First-principles data

crystal	space group	case	method	remark	result	experiment
orthorhombic Al₂PTaO₈	Cmmm	-	hybrid DFT (HSE06)	-	calculated band gap 3.12 eV	-
cubic Sr₃MgO	Pm3̄m	-	LAK	-	volume 30.5 Å³/atom	-
LiLaTiO4	P4/nmm	-	DFT (PBEsol)	without LO-TO splitting	highest optical phonon frequency at Γ 841 cm⁻¹	-
cubic CuSn₂	Fm3̄m	on the lattice of PdSn2	DFT (PBEsol)	-	electrical resistivity at 300 K 7.8 micro-ohm cm	-
orthorhombic Be₄ZrTi	Immm	-1% biaxial strain in the (001) plane	hybrid DFT (HSE06)	without LO-TO splitting	highest optical phonon frequency at Γ 629 cm⁻¹	-
orthorhombic AlB₂N₃	Imm2	at 8 GPa	DFT (r2SCAN)	-	lowest zone-center optical phonon frequency (negative if imaginary) 367.3 cm⁻¹; average κL at 300 K 178.1 W m-1 K-1; average lattice thermal conductivity of the isotopically pure crystal at 300 K 190.3 W m-1 K-1	-
orthorhombic Nb₆CN₅	Amm2	-	hybrid DFT (HSE06)	-	density of states within about 0.4 eV of the Fermi energy 0.099 states/eV per atom	-
tetragonal Sr₄ZnIn	P4/mmm	-	SevenNet-0 (machine-learned potential)	without LO-TO splitting	highest optical phonon frequency at Γ 91 cm⁻¹	-
tetragonal InGaB₂N₄	I4̄2m	-0.8% biaxial strain in the (110) plane	DFT (PBEsol)	-	lowest zone-center optical phonon frequency (negative if imaginary) 207.7 cm⁻¹; average κL at 300 K 41.17 W m-1 K-1; κ_lat ⊥ c at 300 K 41.59 W m-1 K-1; lattice thermal conductivity in the c direction at 300 K 40.33 W m-1 K-1; average lattice thermal conductivity of the isotopically pure crystal at 300 K 42.02 W m-1 K-1	-
Be2Ge2P3Bi	C2	-	mBEEF	-	effective mass of electrons 0.32 m_0	-
tetragonal Sr₂CaBN₃	P4/mmm	-	PBEsol+SOC	doubtful	harmonic average of the effective mass of holes over crystal directions 0.649 m_0	-
LaNbO4	I41/a	-	DFT (PBEsol)	-	frequency of the highest optical mode at Γ in the computed cell 794.4 cm⁻¹	-
RbMgN3O6	R3	-	hybrid DFT (HSE06)	-	calculated band gap 4.66 eV	-
orthorhombic Ba₂Cd₂Au₄LiZn	C222	-	PET-MAD-S 1.6 (machine-learned potential)	-	E_form -0.58 eV atom⁻¹	-
tetragonal TaAu₆Al	P4/mmm	on the lattice of TaPt6Al	DFT (PBEsol)	without LO-TO splitting	highest optical phonon frequency at Γ 262 cm⁻¹	-
monoclinic SiO₂	C2	+1.5% uniaxial strain along [100], other dimensions held	hybrid DFT (HSE06)	-	calculated band gap 7.46 eV	unstrained SiO2 (quartz, P3121): band gap 9.0 eV (approximate)
rhombohedral LaTiN₂	R3̄m	-	DFT (PBEsol)	-	elastic stiffness coefficient c13 150.2 GPa; elastic stiffness coefficient c33 421.1 GPa; elastic stiffness coefficient c44 138.1 GPa; free-carrier plasma energy averaged over all directions 5.282 eV; ħω_p,ab 5.297 eV; c-axis unscreened plasma energy 5.253 eV	-
orthorhombic Ti₂Al₅Ag	Amm2	-	hybrid DFT (HSE06)	-	volume 15.9 Å³/atom	-
orthorhombic SrZrO₃	Imma	-	DFT (r2SCAN)	-	volume 13.9 Å³/atom	SrZrO3 (Pnma): volume 13.79 Å³/atom (diffraction)
tetragonal TaNb₂W₃	P4/mmm	-	TPSS	-	density of states within about 0.4 eV of the Fermi energy 0.720 states/eV per atom	-
rhombohedral Nb₂W₅	R3̄m	-	DFT (r2SCAN)	-	density 16.00 g/cm3; average distance from each atom to its closest neighbor 2.756 Å; unit-cell edge length a 4.523 Å; c-axis lattice parameter 19.41 Å; mean distance d_avg of the 14 nearest atoms from the Nb site 2.955 Å	-
tetragonal La₂PdZnAs₂O₂	P4̄m2	-	MS-B86bl	-	density of states within about 0.2 eV of the Fermi energy 0.445 states/eV per atom	-
MgBe2SeS2	Cc	+2.4% uniaxial strain along [001]	hybrid DFT (HSE06)	-	longest Mg bond length in the first coordination shell 2.531 Å; strain averaged over the two transverse directions -0.579 %	-
rhombohedral In₄S₃	R3̄m	-	DFT (r2SCAN)	doubtful	density of states within about 0.2 eV of the Fermi energy 0.358 states/eV per atom	-
Ruddlesden-Popper Ba₂ZrO₄	-	-4.5% biaxial strain in the (001) plane	DFT (r2SCAN)	-	unit-cell edge length a 4.007 Å; c-axis lattice parameter 13.94 Å; density 6.377 g/cm3; average distance from each atom to its closest neighbor 2.254 Å; min. Zr–1NN distance 2.004 Å; longest Zr bond length in the first coordination shell 2.174 Å	unstrained Ba2ZrO4 (I4/mmm): a = 4.205, c = 13.587 Å (diffraction)
cubic Li₂AgAl	F4̄3m	-	optPBE-vdW	-	volume 15.8 Å³/atom	volume 16.00 Å³/atom (diffraction)
V2O2IBr3	P1	-	hybrid DFT (HSE06)	-	calculated band gap 1.52 eV	-
rhombohedral Cd₃Zn₄S₇	R3m	-	DFT (PBEsol)	without LO-TO splitting	highest optical phonon frequency at Γ 339 cm⁻¹	-
cubic MnCoNiCd	F4̄3m	-	SCAN	-	density of states within about 0.2 eV of the Fermi energy 0.690 states/eV per atom; mean Fermi velocity ⟨vF⟩ 4.265 10⁵ m/s; spin polarisation in the vicinity of the Fermi level -46.20 %; maximum atom-resolved spin moment 3.756 Bohr magnetons	-
trigonal Mo₄CuAl₃	P3m1	-	EAM (force field)	-	Voigt–Reuss–Hill shear modulus 26.72 GPa; isotropic Young's modulus in the Voigt–Reuss–Hill (VRH) scheme 73.21 GPa; elastic stiffness coefficient c11 142.3 GPa; elastic stiffness coefficient c12 87.20 GPa; elastic stiffness coefficient c13 58.66 GPa; elastic stiffness coefficient c33 151.2 GPa	-
cubic Mn₂CoAl	F4̄3m	+3% biaxial strain in the (110) plane	N12	doubtful	lowest zone-center optical phonon frequency (negative if imaginary) 255.3 cm⁻¹	-
orthorhombic Ta₄NiPd₅	Cmmm	-	r2SCAN+rVV10	-	density of states within about 0.2 eV of the Fermi energy 0.652 states/eV per atom	-